Calculated properties

SrSeO4 (space group P21/c); BEEF-vdW; volume per atom 15.6 Å^3/atom [experiment: volume = 14.52 Å³/atom (diffraction)]
cerium monosilicide (space group Pnma); RPBE; volume per atom 24.0 Å^3/atom [experiment: volume = 24.42 Å³/atom (diffraction)]
caesium tetrachloromercurate (space group Pnma); DFT (r2SCAN); bulk modulus 10 GPa
zircon-type terbium(III) phosphate; MS2; E_f -3.12 eV/atom [experiment: formation enthalpy = -1969 kJ/mol (powder, 298.15 K, oxide-melt solution calorimetry)]
cubic thallium manganese trichloride; r²SCAN+rVV10, corrected for spin-orbit coupling; E_f -1.48 eV/atom
perovskite europium manganite; hybrid DFT (HSE06); orientation-averaged shear modulus G 77.1 GPa; polycrystalline Young's modulus E 198 GPa; isotropic Poisson's ratio 0.287; C11 185 GPa; C12 134 GPa; C13 90.7 GPa
hcp yttrium (space group P63/mmc); revPBE+D3; orientation-averaged shear modulus G 27.6 GPa; polycrystalline Young's modulus E 67.7 GPa; isotropic Poisson's ratio 0.228; C11 77.5 GPa; C12 23.6 GPa; C13 21.6 GPa [experiment: shear modulus = 25.8 GPa (hcp), Young's modulus = 65 GPa, Poisson's ratio = 0.246 (hcp), C11 = 77.9 GPa (hcp, single crystal, 300 K), C12 = 28.5 GPa (hcp, single crystal, 350 K), C13 = 21 GPa (hcp, single crystal, 350 K)]
red bronze KMo3O9 (space group C2/m); r²SCAN+U (remark: in its own antiferromagnetic order); net magnetization 0.00 μB/atom
rhodochrosite (MnCO3) (space group R-3c); revPBE+D3 (remark: D3 may have made this false); E_f -1.46 eV/atom [experiment: formation enthalpy = -895 kJ/mol (MgCO3 type, 298 K)]
rock-salt rubidium bromide (space group Fm-3m), on the r2SCAN+rVV10 structure; r²SCAN0; calculated minimum vertical gap between the valence and conduction bands 6.55 eV [experiment: band gap = 7.2 eV (NaCl structure)]
cubic strontium titanium trioxide (space group Pm-3m); RPBE; volume per atom 12.5 Å^3/atom [experiment: volume = 11.91 Å³/atom (diffraction)]
alpha-BeCl2 (space group Ibam); optB86b-vdW; calculated E_gap 6.41 eV
K4Si23 clathrate; SCAN; volume per atom 20.0 Å^3/atom [experiment: volume = 20.24 Å³/atom (diffraction)]
bismuth tellurium iodide (space group P3m1); PBE0; ε_∞ 8.68 [experiment: electronic permittivity = 19 (in the basal plane)]
FeGa3 (space group P42/mnm); B3LYP; unit-cell parameter a 6.268 Å; cell length c 6.615 Å [experiment: a = 6.265, c = 6.559 Å (295 K, X-ray powder diffraction)]
ZnCr2O4 (space group Fd-3m); DFT (PBE) (remark: in its own antiferromagnetic order); net magnetization 0.00 μB/atom
ScF3 (space group Pm-3m); vdW-DF-cx; volume per atom 16.4 Å^3/atom [experiment: volume = 16.15 Å³/atom (300 K, diffraction)]
NbNi3 (space group Pmmn); r²SCAN+D4; unit-cell parameter a 4.206 Å; b 5.051 Å; cell length c 4.502 Å [experiment: a = 4.25, b = 5.11, c = 4.54 Å (diffraction, on the paper's own axes)]
cubic perovskite potassium metaniobate; r²SCANh; orientation-averaged shear modulus G 130 GPa; polycrystalline Young's modulus E 322 GPa; isotropic Poisson's ratio 0.236; C11 441 GPa; C12 84.7 GPa; C13 84.7 GPa [experiment: C11 = 255 GPa (cubic, high-temperature cubic phase), C12 = 80 GPa (cubic, high-temperature cubic phase)]
TlGaTe2 (space group I4/mcm); HSE06+D3; unit-cell parameter a 8.269 Å; cell length c 6.736 Å [experiment: a = 8.429 Å]
KBiSe2 (space group R-3m); hybrid DFT (HSE06); E_f -0.85 eV/atom
caesium silver indium chloride double perovskite; DFT (PBE); unit-cell parameter a 10.654 Å [experiment: a = 10.481 Å (cubic double perovskite (elpasolite), powder XRD)]
LaPO4 (space group P21/c); vdW-DF-cx; orientation-averaged shear modulus G 53.6 GPa; polycrystalline Young's modulus E 139 GPa; isotropic Poisson's ratio 0.298; C11 252 GPa; C12 71.1 GPa; C13 68.3 GPa [experiment: shear modulus = 53 GPa (monazite), Young's modulus = 133 GPa (monazite), Poisson's ratio = 0.28 (monazite)]
Li2MoO3(TeO3) (space group P21/c); optB86b-vdW; calculated minimum vertical gap between the valence and conduction bands 3.01 eV
type-I clathrate Ba4Au3Ge20; r²SCAN+D4; E_f -0.36 eV/atom
tricadmium diarsenide (space group I41/acd); r²SCAN+D4; unit-cell parameter a 12.668 Å; cell length c 25.518 Å [experiment: a = 12.67, c = 25.48 Å (α, body-centered tetragonal, single crystal, X-ray Weissenberg photographs)]
Th7Rh3 (space group P63mc); DFT (r2SCAN); E_f -0.61 eV/atom [experiment: formation enthalpy = -757.3 kJ/mol (hexagonal, 298 K)]
NdAlGe (space group I41md); r²SCAN+rVV10; longitudinal sound speed 5.20 km s⁻¹; shear sound velocity 3.14 km s⁻¹; Debye characteristic temperature 367 K
Bi2Hg3S2Cl8 (space group C2/m); revPBE; E_f -0.65 eV/atom
Co2FeSi (space group Fm-3m); DFT (r2SCAN); volume per atom 11.0 Å^3/atom
rock-salt europium monotelluride; rVV10; net magnetization 3.50 μB/atom
infinite-layer LaNiO2; BLYP; E_f -2.26 eV/atom